First-principles data

We ran SevenNet-0 (machine-learned potential) on Ba1 Hf1 O6 Ti2 [R32, #155] and found that its E_form is -2.9 eV/atom.
When As2 Ca1 Pd2 [I4/mmm, #139] ((001) in-plane biaxial strain of +1%) is calculated with PBE (remark: without LO-TO splitting), the ω_max(Γ) is 227 cm^-1.
When MgZnO2 [Cm] (+4.5% uniaxial strain along [010], other dimensions held) is calculated with r²SCAN+rVV10, the calculated band gap is 2.1 eV. In experiments on MgZnO2 (alloy, P63mc), the band gap is 4.5 eV (film).
When Mg4 O8 Si1 Ti1 [P3m1, #156] is calculated with rigid-ion Morse (force field), the B_0 is 105 GPa.
We ran r2SCAN on Hf2 O6 Pb1 Sr1 [P4/mmm, #123] (remark: doubtful) and found that its electron effective mass is 0.81 m0.
When Ni3 Pt1 Si4 [Pmc2_1, #26] is calculated with r2SCAN, the D(E) averaged from about 0.4 eV below to about 0.4 eV above E_F is 0.264 states/eV per atom.
When O6 Sc1 Y3 [R-3, #148] is calculated with PBEsol, the E_form is -3.7 eV/atom.
We ran PBEsol on Hf1 Si2 Zr1 [Pmmm, #47] (cell parameters taken from ZrTaSi2) and found that its D(E) averaged from about 0.2 eV below to about 0.2 eV above E_F is 0.443 states/eV per atom and its Fermi-surface average of v_F is 4.544 10⁵ m/s.
When Ga1 Ge2 Te5 Y1 [R3m, #160] (cell parameters taken from Ge2BiGaTe5) is calculated with LDA, the D(E) averaged from about 0.2 eV below to about 0.2 eV above E_F is 0.346 states/eV per atom.
When tetragonal calcium titanium trioxide [I4/mcm, #140] (uniaxial strain ε = -2% along [110]) is calculated with PBEsol (remark: doubtful), the electron effective mass is 0.80 m0.
We ran mBJ on Al2 Hf1 O6 Pb1 [Imm2, #44] and found that its electron effective mass is 1.36 m0.
When Ba1 Hf2 O6 Sr1 [P4/mmm, #123] (uniaxial strain ε = -2% along [001]) is calculated with PBEsol, the lattice parameter a is 4.149 Å, the unit-cell parameter c is 8.101 Å, the crystal density is 8.073 g/cm³, the average nearest-neighbor distance is 2.215 Å, the distance from strontium to the closest atom in its first coordination shell is 2.863 Å and the distance from Sr to its farthest first-shell neighbor is 2.934 Å.
We ran PBE on Co1 Fe7 [Im-3m, #229] and found that its D(E) averaged from about 0.2 eV below to about 0.2 eV above E_F is 0.825 states/eV per atom, its spin polarization around the Fermi energy is 29.70 % and its max. atomic spin moment m_s is 2.361 μB.
When C2 Mo1 Ta1 [P4/mmm, #123] is calculated with r2SCAN, the D(E) averaged from about 0.2 eV below to about 0.2 eV above E_F is 0.437 states/eV per atom and the Fermi-surface average of v_F is 7.251 10⁵ m/s.
We ran SevenNet-0 (machine-learned potential) on Ta2WRu9 [P4/mmm] (+1% biaxial strain in the (001) plane, other dimensions held) and found that its elastic strain energy is 5.304 meV/atom and its mean biaxial stress (tension positive) is 5.634 GPa.
When Ag1 Cu1 Zr4 [C2/m, #12] is calculated with PET-OMAD-S (machine-learned potential), the B_0 is 106 GPa.
When Fe1 La2 O6 Sc1 [P4/mmm, #123] (at 20 gigapascals) is calculated with r2SCAN, the D(E) averaged from about 0.2 eV below to about 0.2 eV above E_F is 0.316 states/eV per atom, the spin polarization around the Fermi energy is -78.49 % and the max. atomic spin moment m_s is 2.027 μB.
When a free-standing 2D crystal of Bi2 Sb2 Se1 Te5 is calculated with PBE (remark: doubtful), the electron affinity is 4.4 eV.
When a free-standing 2D crystal of diantimony trisulfide is calculated with PBE, the ionization energy is 5.5 eV.
When Al1 As1 In2 Sb2 [P3m1, #156] ((0001) in-plane biaxial strain of +2%) is calculated with PBEsol, the lowest ω_opt(Γ) (< 0 if imaginary) is 37.42 cm^-1.
We ran PW91 on Ba2 O9 Sr1 Ti3 [P4mm, #99] and found that its calculated band gap is 1.8 eV.
When BaCdOS [Cmcm] is calculated with PBEsol, the mean atomic volume is 21 Å³/atom.
We ran LDA on Os2CdZn4Ga [R-3m] (at 16 GPa) and found that its D(E) averaged from about 0.2 eV below to about 0.2 eV above E_F is 0.331 states/eV per atom.
When O8 Sn7 Zn1 [Pmm2, #25] ((001) in-plane biaxial strain of -1%) is calculated with LDA, the electron effective mass is 0.39 m0.
When Cu2 Ga1 In1 O4 [P-3m1, #164] ((0001) in-plane biaxial strain of +1.2%) is calculated with MACE-MPA-0 (machine-learned potential), the elastic strain energy is 2.477 meV/atom and the mean biaxial stress (tension positive) is 2.521 GPa.
We ran PBE on Ag1 Ge1 Mg2 [F-43m, #216] (remark: without LO-TO splitting) and found that its ω_max(Γ) is 233 cm^-1.
We ran GFN1-xTB (tight binding) on Mo3 S8 W1 [Pmm2, #25] (remark: doubtful: it relaxed to a cell whose proportions differ from the given one's by over 8%) and found that its m_h* (harmonic average over directions) is 0.942 m0, its shear modulus (VRH average) is 27.97 GPa, its aggregate Young's modulus Y (VRH) is 71.92 GPa and its Poisson's ratio ν_H in the Hill approximation is 0.285.
We ran AM05 on Pt1 Re1 Sb1 [F-43m, #216] (cell parameters taken from MnPtSb) and found that its D(E) averaged from about 0.2 eV below to about 0.2 eV above E_F is 1.543 states/eV per atom, its Fermi-surface average of v_F is 2.602 10⁵ m/s, its spin polarization around the Fermi energy is -9.39 % and its max. atomic spin moment m_s is 0.879 μB.
We ran MACE-MPA-0 (machine-learned potential) on rubidium auride [Pm-3m, #221] ((001) in-plane biaxial strain of -4.5%) and found that its mean atomic volume is 34 Å³/atom. In the lab, unstrained RbAu (Pm-3m) shows a volume of 34.41 Å³/atom (293 K, diffraction).
When Ge1 Si5 W3 [Cm, #8] is calculated with PET-OMat-S (machine-learned potential), the B_0 is 207 GPa.
When Al2 O6 Sr1 Zr1 [I-42m, #121] (at 5 gigapascals) is calculated with LDA, the mean atomic volume is 10 Å³/atom.
We ran r2SCAN on N2 W1 Zr1 [P-6, #174] ((0001) biaxial strain, ε_∥ = -3%, ε_⊥ = 0) and found that its D(E) averaged from about 0.4 eV below to about 0.4 eV above E_F is 0.137 states/eV per atom, its elastic strain energy is 50.23 meV/atom and its mean biaxial stress (tension positive) is -23.77 GPa.